Calculated properties

1. In4BSb5 (space group R3m): PET-OMat-S (machine-learned potential) volume per atom 32.8 Å³ per atom
2. carbon (space group Fd-3m): HISS volume per atom 5.5 Å³ per atom [experimental value: volume 5.67 Å³/atom (303 K, diffraction)]
3. Al2In2N3As (space group C2): PET-OMAD-S (machine-learned potential) volume per atom 15.2 Å³ per atom
4. Ag4Pd2Ba (space group I4/mmm): PET-OMAD-S (machine-learned potential) volume per atom 19.3 Å³ per atom
5. GeSi2 (space group I-4m2), -3% biaxial strain in the (001) plane: SCAN volume per atom 20.1 Å³ per atom
6. ThCs2IBr5 (space group Cm): DFT-PBEsol volume per atom 39.3 Å³ per atom
7. Pd2YAs2 (space group P-3m1): OFR2 volume per atom 19.2 Å³ per atom
8. Al3CuTi (space group P3m1): r2SCAN+rVV10+SOC volume per atom 16.3 Å³ per atom
9. TiHfC (space group Fmmm): DFT-PBEsol volume per atom 12.8 Å³ per atom
10. Pd2HfP2 (space group P-3m1): r2SCAN+rVV10 volume per atom 16.2 Å³ per atom
11. AlInSc2N4 (space group P2/m), uniaxially strained by +1.2% along [100]: DFT-PBEsol volume per atom 10.9 Å³ per atom
12. TiWZr2Si4 (space group Pm): MS-B86bl volume per atom 16.0 Å³ per atom
13. triclinic double perovskite strontium magnesium molybdenum oxide: DFT (r2SCAN) volume per atom 12.3 Å³ per atom [experimental value: volume 12.27 Å³/atom (diffraction)]
14. Bi2SrS4 (space group R-3m): r2SCAN+rVV10 volume per atom 26.5 Å³ per atom
15. Ru2TiZrN4 (space group Pmmm): SevenNet-l3i5 (machine-learned potential) volume per atom 10.6 Å³ per atom
16. Ag3Pt3Mo2 (space group Amm2): DFT-PBEsol volume per atom 15.6 Å³ per atom
17. Ni2Ta (space group Fd-3m): PET-OMat-S (machine-learned potential) volume per atom 12.8 Å³ per atom [experimental value: Ni2Ta (I4/mmm): volume 13.23 Å³/atom (diffraction)]
18. CoNiZr4 (space group I422): DFT-PBEsol volume per atom 17.6 Å³ per atom
19. SnPtRh2 (space group P4/mmm): DFT (r2SCAN) volume per atom 15.5 Å³ per atom
20. BSeCl (space group Amm2), uniaxially strained by -1% along [010]: r2SCAN+D3(BJ) volume per atom 24.2 Å³ per atom
21. BiInNa2 (space group Cmcm): HISS volume per atom 29.6 Å³ per atom
22. NbRuCuAl (space group F-43m): DFT (LDA) volume per atom 13.9 Å³ per atom
23. PbGe4SeTe4 (space group I4/mmm): DFT-PBEsol volume per atom 26.3 Å³ per atom
24. TiIrPtAu (space group Pmmm): DFT-PBEsol volume per atom 15.0 Å³ per atom